Computed values

Formula & Symmetry & System & Functional & Remark & Result & observed \\
\hline
cubic PbF2 & Fm-3m, cubic & - & r²SCAN & - & bulk modulus K 77 GPa & bulk modulus 63 GPa (cubic, 296 K, adiabatic) \\
cubic EuF2 & Fm-3m, cubic & - & PBEsol & without LO-TO splitting & maximum zone-center phonon frequency (no LO-TO splitting) 281 cm^-1 & - \\
clausthalite (PbSe) & - & - & PBE+D3 & - & computed band gap 0.31 eV & band gap 0.27 eV (approximate) \\
chalcopyrite-type ZnGeP2 & - & - & BEEF-vdW & - & volume per atom 20.7 Å³ per atom & volume 20.05 Å³/atom (diffraction) \\
Mn5Si3-type Zr5Si3 & P63/mcm, hexagonal & - & PBEsol & - & longitudinal elastic wave velocity 6.53 km s⁻¹; S-wave velocity V_S 3.84 km s⁻¹; Debye temperature θ_D 476 K & Debye temperature 434 K (calorimetric, low-temperature specific heat) \\
monoclinic SbTeI & C2/m, monoclinic & - & vdW-DF3-opt2 & - & formation energy from the elements -0.22 eV/atom & formation enthalpy -55.9 kJ/mol (at 298 K, by electromotive force measurements) \\
AlCaLiF6 (LiCAF) & - & - & r²SCAN & - & formation energy from the elements -3.87 eV/atom & - \\
orthorhombic SnSr2Se5 & P21212, orthorhombic & - & revPBE & - & lattice constant a 12.342 angstrom; cell length b 17.065 angstrom; c-axis lattice parameter 8.880 angstrom & a = 12.057, b = 16.583, c = 8.639 Å (293 K, diffraction, on the paper's own axes) \\
D03 Fe3Ga & Fm-3m & - & B3LYP & - & volume per atom 13.2 Å³ per atom & Fe3Ga (Pm-3m): volume 12.45 Å³/atom (diffraction) \\
perovskite CoRbF3 & - & - & BLYP & - & high-frequency dielectric constant 3.04 & electronic permittivity 2.18 (infrared reflectivity fit) \\
cubic Li2O & Fm-3m, cubic & - & optB86b-vdW & - & bulk modulus K 82 GPa & bulk modulus 82 GPa (300 K, from elastic constants by inelastic neutron scattering) \\
cubic Laves phase Al2Ca & - & - & PET-MAD (a learned potential that was trained on r2SCAN), at its own relaxed structure and not DFT's & - & formation energy from the elements -0.36 eV/atom & formation enthalpy -100 kJ/mol \\
monoclinic GdCd4O10B3 & Cm, monoclinic & - & AM05 & - & lattice constant a 7.920 angstrom; cell length b 15.697 angstrom; c-axis lattice parameter 3.526 angstrom; unit-cell angle β 100.15 ° & - \\
CsSbSe2 & P21/c & on the r2SCAN+rVV10 structure & HISS & - & computed lowest direct bandgap 2.48 eV & - \\
orthorhombic HgSO4 & Pmn21, orthorhombic & - & BEEF-vdW & - & formation energy from the elements -0.94 eV/atom & formation enthalpy -704.2 kJ/mol (orthorhombic, 298 K) \\
rhombohedral B6P & R-3m, rhombohedral & - & vdW-DF-cx & - & formation energy from the elements -0.29 eV/atom & formation enthalpy -129.7 kJ/mol (298 K, from white phosphorus; uncertainty up to 25 kcal/mol; assumed Debye temperature used, vapour equilibrium) \\
rocksalt BaSe & Fm-3m, cubic & geometry optimized at the r²SCAN+rVV10 level & an optimally tuned hybrid with spin-orbit coupling & - & computed lowest direct bandgap 3.67 eV & smallest direct gap 3.66 eV (NaCl structure, 2 K, at X) \\
A15 IrTi3 & - & - & LAK & - & lattice constant a 5.058 angstrom & a = 5.002 Å (diffraction) \\
cubic EuO & Fm-3m, cubic & - & optB86b-vdW & - & lattice constant a 5.011 angstrom & a = 5.144 Å (rock salt, 300 K) \\
TlAgSe2 & P-31m & - & revTPSS & - & volume per atom 27.9 Å³ per atom & volume 28.01 Å³/atom (diffraction) \\
cubic SiI4 & Pa-3, cubic & - & vdW-DF3-opt2 & - & lattice constant a 11.722 angstrom & a = 11.99 Å (cubic, X-ray diffraction) \\
monoclinic Cu4KAsS4 & P21, monoclinic & - & AM05 & - & volume per atom 18.9 Å³ per atom & volume 19.65 Å³/atom (293 K, diffraction) \\
matlockite-type BiOI & - & - & LDA & - & volume per atom 23.3 Å³ per atom & volume 24.34 Å³/atom (295 K, diffraction) \\
M'-TaYO4 & - & - & PBE+D3 & - & lattice constant a 5.121 angstrom; cell length b 5.462 angstrom; c-axis lattice parameter 5.311 angstrom; unit-cell angle β 96.53 ° & a = 5.109, c = 5.296 Å (powder, synchrotron X-ray diffraction, on the paper's own axes) \\